| crystal | symmetry | system | theory | remark | result | experiment |
|---|---|---|---|---|---|---|
| TiSi2-type RuAl2 | - | uniaxially strained by -0.75% along [010] | HISS | - | calculated bandgap energy 0.75 eV | unstrained RuAl2 (Fddd): band gap 0.3 eV (polycrystal, 95% dense, Arrhenius fit of resistivity above 500 K) |
| Zn5Se3STe | Cm | - | r2SCAN | without LO-TO splitting | highest-frequency Γ mode without LO–TO splitting 306 cm^-1 | - |
| Ir3 Ti1 | Pm-3m | in the TiNi3 lattice | HSE06 | - | calculated bandgap energy 0.00 eV | - |
| Al1 Ga1 N3 Sc1 | P3m1 | uniaxially strained by +0.5% along [1-100] | OFR2 | - | calculated bandgap energy 1.48 eV | - |
| Mg1 Pb2 Se5 Zn2 | I-4m2 | - | optB88-vdW | doubtful: it includes the strain energy of another functional's geometry | formation energy -0.65 eV atom⁻¹ | - |
| Co1 O2 Pt1 | R-3m | under 5 GPa | PBEsol | - | mean atomic volume 9.9 A^3/atom | - |
| Nb1 Rh3 | Pm-3m | (111) biaxial strain, ε = -3% | HSE06 | without LO-TO splitting | highest-frequency Γ mode without LO–TO splitting 288 cm^-1 | - |
| Bi3 K4 Pb2 Sb1 | Cm | - | r2SCAN | - | average nearest-neighbor distance around Sb (CN = 2) 2.942 angstrom; average nearest-neighbor distance around Bi (CN = 2) 3.014 angstrom | - |